Computed values

When ordered Hf1.5Zr1.5N2 [C2/m] ([001] axis strained uniaxially by -1.5%) is calculated with DFT (PBE), the lattice constant a is 15.84 Å, the lattice constant b is 3.258 Å, the lattice constant c is 5.537 Å, the density is 10.14 g/cm³, the mean distance to the nearest neighbour is 2.267 Å and the shortest distance from Zr to its first shell of neighbours is 2.266 Å.
We ran DFT (PBE) on Sn2AlNi6 [P-62m] and found that its lowest optical phonon at the zone centre (negative if imaginary) is 67.88 cm⁻¹.
We ran DFT (PBEsol) on cesium cadmium bromide [Pm-3m] (fixed CsPbBr3 cell) and found that its calculated smallest direct gap is 0.536 eV. When unstrained CsCdBr3 (P63/mmc) is measured, the optical gap is 4.1 eV (experimental value quoted from earlier work).
When Cr3HfN4 [Pm-3m] is calculated with DFT (r2SCAN) (remark: not the ground state), the bulk modulus is 259 GPa.
We ran DFT (r2SCAN) on SnHf2SiO8 [I-4m2] (+1.5% (100) biaxial strain) (remark: without LO-TO splitting) and found that its top optical phonon is 929 cm⁻¹.
We ran MACE-MPA-0 (machine-learned potential) on niobium nitride [I41md] and found that its shear modulus (Hill average) is 161.7 GPa, its Young's modulus (Hill average) is 421.1 GPa, its elastic constant C11 is 646.1 GPa, its elastic constant C12 is 225.5 GPa, its elastic constant C13 is 218.7 GPa and its elastic constant C33 is 578.2 GPa. Measurements on NbN (hexagonal epsilon, P63/mmc) find a Young's modulus of 510 GPa (ceramic, 300 K, ultrasonic measurements). Measurements on NbN (hexagonal epsilon-NbN, P63/mmc) find a shear modulus of 200.5 GPa (ceramic, 300 K, ultrasonic interferometry).
When Mg4SeTe3 [P3m1] (-0.5% biaxial strain in the (0001) plane) is calculated with DFT (PBE), the calculated band gap is 1.94 eV.
We ran DFT (PBEsol) on FeSi-type osmium monosilicide [P213] and found that its Poisson's ratio (Hill average) is 0.339.